DFT results

Task: estimate the GGA-PBEsol result for tetragonal BCuS2 in #122 (uniaxial strain ∥ [001]: +1.5%).
Answer: cell volume per atom 13.8 A^3/atom

Experimentally, NO2 (P21/c) at ambient pressure has a volume of 13.54 Å³/atom (228 K, diffraction).
Task: estimate the HSE06+D3 result for triclinic NO2 in #2 (at p = 2 GPa).
Answer: cell volume per atom 11.8 A^3/atom

Q: What does GGA-PBEsol give for Au5GaSb in P4/mmm?
A: The cell volume per atom is 18.7 A^3/atom.

Q: What does GGA-PBEsol give for tetragonal titanium zinc antimonide TiZn2Sb in #123?
A: The cell volume per atom is 16.7 A^3/atom.

Task: estimate the GGA-PBEsol result for rhombohedral BrMg2N in #160.
Answer: cell volume per atom 15.4 A^3/atom

Q: What does AM05 give for monoclinic intermetallic In4Sn in #12 ((001) plane strained biaxially by +1.5%)?
A: The cell volume per atom is 26.5 A^3/atom.

Task: estimate the PBEsol+D3 result for monoclinic BaGeS2 in #6.
Answer: cell volume per atom 24.9 A^3/atom

Q: What does r²SCAN give for orthorhombic intermetallic Nb2Ni in #69?
A: The cell volume per atom is 15.4 A^3/atom.

When Ga (Cmcm) is measured, the volume is 18.68 Å³/atom (257 K, diffraction).
Q: What does r2SCAN+SOC give for orthorhombic Ga in #63?
A: The cell volume per atom is 18.2 A^3/atom.

Q: What does optPBE-vdW give for rhombohedral hafnium carbide Hf5C in #166?
A: The cell volume per atom is 19.7 A^3/atom.

Task: estimate the MACE-MPA-0 (machine-learned potential) result for monoclinic Ca4Se3Sr2Te3 in #12.
Answer: cell volume per atom 31.3 A^3/atom

Q: What does r²SCAN give for tetragonal intermetallic Y3Li2Ag in #123?
A: The cell volume per atom is 25.2 A^3/atom.

Task: estimate the GGA-PBEsol result for tetragonal copper aluminum telluride CuAlTe2 in #122 (at p = 1 GPa).
Answer: cell volume per atom 26.4 A^3/atom

Task: estimate the r²SCAN result for trigonal Ge8SiSn3 in #156.
Answer: cell volume per atom 25.5 A^3/atom

Q: What does MACE-MPA-0 (machine-learned potential) give for trigonal Ba2H2Se in #164 (at p = 8 GPa)?
A: The cell volume per atom is 23.1 A^3/atom.

Q: What does HSE give for LiRbK2OI2 in I4mm?
A: The cell volume per atom is 35.4 A^3/atom.

Task: estimate the GGA-PBEsol result for rhombohedral NaSbTe2Zr2 in #166.
Answer: cell volume per atom 26.5 A^3/atom

Task: estimate the r2SCAN+rVV10 result for Sc6Al2O in Fm-3m.
Answer: cell volume per atom 19.0 A^3/atom

Q: What does GGA-PBEsol give for orthorhombic intermetallic Ti2CuAl5 in #65?
A: The cell volume per atom is 14.8 A^3/atom.

Q: What does r2SCAN+SOC give for tetragonal intermetallic HfZrIn in #107?
A: The cell volume per atom is 22.3 A^3/atom.

Task: estimate the MACE-MPA-0 (machine-learned potential) result for monoclinic indium titanium oxide In2Ti2O7 in #12.
Answer: cell volume per atom 14.2 A^3/atom

Q: What does LDA give for hexagonal barium strontium chloride Ba2SrCl6 in #189?
A: The cell volume per atom is 25.7 A^3/atom.

Q: What does HSE give for tetragonal intermetallic NbRhCoZn in #119 (at p = 20 GPa)?
A: The cell volume per atom is 12.6 A^3/atom.

Task: estimate the r²SCAN result for Mg3Pt2Au in P4/mmm.
Answer: cell volume per atom 16.1 A^3/atom